compound  symmetry  system  expt.  theory  remark  computed electronic band gap [eV]
C16H4F6P2Se2  P-1  -  -  HSE06+D3  -  2.14
Sc4Ag2MgAl  R-3m  +0.75% uniaxial strain along [11-20]  -  BLYP  -  0.00
AlB2-type TiB2  P6/mmm  +2.25% shear strain between [1-100] and [11-20]  unstrained TiB2 (P6/mmm): band gap = 0 eV (a metal, no gap)  WC  -  0.00
C10H4Br2N4S4  P21/c  at 2 GPa  -  DD-RSH-CAM  -  2.61
Sn2BO3Br  P321  on the lattice of Pb2BO3Br  -  PBEsol  -  2.64
Ir2PtMn  Pmmm  on the lattice of Co2PtMn  -  PBEsol  -  0.00
tetragonal Fe$_2$Ni$_9$As  P4/mmm  at 5 GPa  -  optPBE-vdW  -  0.00
trigonal TaW$_2$S$_2$Se$_4$  P3m1  at 2 GPa  -  HSE06+D3(BJ)  -  0.00
hexagonal Sr$_3$PtIn$_3$Sn$_2$  P-62m  +1% uniaxial strain along [0001]  -  HSE06  -  0.00
InAl5As3P3  P3m1  -2.25% uniaxial strain along [11-20], other dimensions held  -  B3LYP  -  1.69
trigonal ZnO  P3m1  +2.4% uniaxial strain along [11-20]  unstrained ZnO (phase not stated): band gap = 3.37 eV (direct, bulk, approximate)  DD-RSH-CAM  -  3.19
monoclinic PoSe$_2$  C2/m  -  -  HSE06+D3(BJ)  -  0.87
orthorhombic Cu$_2$ZnSiSe$_4$  -  +2% biaxial strain in the (010) plane  unstrained Cu2ZnSiSe4 (wurtz-stannite, Pmn21): band gap = 2.2 eV (indirect, E parallel to c, extrapolated to 0 K)  SCAN+rVV10  -  0.69
orthorhombic Mg$_4$SnTe$_5$  Imm2  -  -  r2SCAN  -  1.43
tetragonal Zn$_2$SnSiAs$_4$  I-42m  -  -  PBEsol  doubtful: the gap is so narrow that the bands may be crossed or inverted  0.03
MgAg2MnO4  P2/m  -  -  LDA  doubtful: the gap is so narrow that the bands may be crossed or inverted  0.11
trigonal RbCrSe$_2$O$_8$  P-3  -  -  vdW-DF2  -  1.29
tetragonal MnPd  P4/mmm  -  -  EV93  not the ground state  0.00
Heusler Co$_2$MnGa  Fm-3m  -  band gap = 0 eV (L2_1 full Heusler, metallic, no gap)  SCAN  -  0.00
BeHgMg2Te4  P3m1, no. 156  -  -  WC  -  0.83
hexagonal ScNiGa  P-62m  +3% uniaxial strain along [1-100], other dimensions held  -  PBEsol  -  0.00
Sr3V2O8  R-3m  +1.5% uniaxial strain along [1-100], other dimensions held  unstrained Sr3V2O8 (rhombohedral, R-3m): optical gap = 3.85 eV (fundamental absorption boundary, optical absorption)  HSE06  -  5.22
tetragonal BaSrTi$_2$O$_6$  P4mm  -  Ba0.5Sr0.5TiO3 (alloy, Pm-3m): optical gap = 3.05 eV (film, spin-coated at 5500 rpm on Si(100), annealed 850 C, reflectance Tauc plot)  r2SCAN  -  2.20
polar orthorhombic ZrO$_2$  -  -  ZrO2 (phase not stated): band gap = 5.8 eV  LDA  -  3.80